DFT results

Formula & Symmetry & Case & Method & Remark & Result & experiment \\
\hline
Pb3Sn2S2Se3 & R-3m & (11-20) surface, 4.3 Å film & DFT (PBE) & - & average nearest-neighbour interatomic distance 2.740 Å; film thickness (nucleus to nucleus) 2.160 Å; smallest interatomic separation 2.627 Å & - \\
FeB-type TiSi & - & (001) surface plane, t_film = 10.0 Å & r2SCAN meta-GGA & - & workfunction 4.12 eV & - \\
ordered AlP0.75As0.25 & P-4m2, No. 115 & neutral vacant P site (site 2 of 2), 32-atom supercell at +1.5% (001) epitaxial strain & HSE03 & doubtful & calculated largest eigenvalue gap in the neighborhood of the Fermi level 1.008 eV; total spin moment ms of the cell 1 μ_B & - \\
rhombohedral In2O3 & - & (0001) surface plane, t_film = 7.3 Å & r2SCAN meta-GGA & - & ionisation energy 6.99 eV & In2O3 (Ia-3): ionisation energy 8.15 eV \\
ordered Zr0.5Ti0.5N & P4/mmm, No. 123 & - & MACE-MPA-0 (machine-learned potential) & - & V/N 11.1 A^3/atom & - \\
InGaAlN3 & Cm & S substituting for N (next to 3 Ga and 3 In), under +1.5% of biaxial strain in the (11-20) plane, 8.33% S & DFT (PBE) & - & a 5.408 Å; b 3.159 Å; c-axis lattice parameter 7.723 Å; average distance from the dopant site to its 6 nearest neighbors 2.412 Å; relative change in volume per atom 3.462 % & - \\
rocksalt BaSe & Fm-3m, No. 225 & - & HSE06@PBE & - & calculated E_gap 2.81 eV & band gap 3.7 eV \\
BiSbTe3 & - & neutral Bi-on-Sb antisite defect in a sheet, pure-element reservoirs, 20-atom supercell & DFT (PBE) & - & E_f -0.28 eV & - \\
HfTaNbC3 & P3m1 & (11-20) surface, 9.5 Å film & DFT (PBE) & - & density of states N(E) averaged over approximately EF ± 0.2 eV 0.338 states/eV per atom & - \\
bct Sn & I4/mmm & - & r2SCAN meta-GGA & - & a 4.026 Å; c-axis lattice parameter 3.347 Å & a = 3.182, c = 5.831 Å (diffraction) \\
WCrSi4 & C2/m, No. 12 & (100) surface plane, t_film = 3.8 Å & DFT (PBE) & doubtful & density of states N(E) averaged over approximately EF ± 0.2 eV 1.294 states/eV per atom & - \\
LiGaAsI & R3m, No. 160 & neutral native Ga interstitial, 28-site supercell & DFT (PBE) & - & calculated largest eigenvalue gap in the neighborhood of the Fermi level 0.446 eV; calculated electronic gap between occupied and empty levels 0.000 eV & - \\
In4PAs2Sb & R3m & neutral As vacancy (site 2 of 2), 32-atom cell, from the pure elements & rSCAN & doubtful: it includes the strain energy of another functional's geometry & E_f 2.83 eV & - \\
η-Hf3N2 & - & - & PET-MAD-S 1.6 (machine-learned potential) & - & V/N 13.8 A^3/atom & - \\
Y2Ni2Ge & Immm & - & PET-OMat-S (machine-learned potential) & - & compression modulus 93 GPa & - \\
Sb2SSeTe & P2_1/m, No. 11 & 2D sheet, 2L & r2SCAN+rVV10 & - & conduction-band effective mass 0.13 m₀ & - \\
K3P & P6_3/mmc, No. 194 & (0001) surface plane, t_film = 20.3 Å & DFT (PBE) & - & average nearest-neighbour interatomic distance 3.339 Å; film thickness (nucleus to nucleus) 18.72 Å; smallest interatomic separation 3.300 Å & - \\
half-Heusler TiCoSb & F-43m & neutral Ti-on-Sb antisite, 24-atom cell & r2SCAN meta-GGA & - & highest spin magnetic moment among all atomic sites 0.426 μ_B & - \\
WMo2VSe8 & P-6m2 & neutral Se vacancy (site 2 of 4), 36-atom cell & DFT (PBE) & - & density of states N(E) averaged over approximately EF ± 0.4 eV 0.204 states/eV per atom; spin polarisation near the Fermi level -4.02 %; total spin moment ms of the cell 0.911 μ_B; highest spin magnetic moment among all atomic sites 0.336 μ_B & - \\
ordered Mg0.25Cd0.25Zn0.5O & P3m1, No. 156 & (11-20) surface plane, t_film = 6.7 Å & HSE06@PBE & - & ionisation energy 7.13 eV & - \\
1T-LiTiS2 & P-3m1 & (10-10) surface, 11.7 Å film & r2SCAN meta-GGA & - & density of states N(E) averaged over approximately EF ± 0.2 eV 0.354 states/eV per atom & - \\
3R-MoS2 & - & 2D sheet, 2L & DFT-LDA & - & conduction-band effective mass 0.44 m₀ & - \\
C54 TiGe2 & Fddd, No. 70 & (001) surface plane, t_film = 6.6 Å & DFT (PBE) & - & workfunction 3.97 eV & - \\
Ca3SSe2 & P-6m2, No. 187 & - & DFT (PBE) & - & minimum optical phonon frequency ω_min at the Γ point (imaginary modes negative) 71.10 cm^-1; direction-averaged optical dielectric constant 5.411 & - \\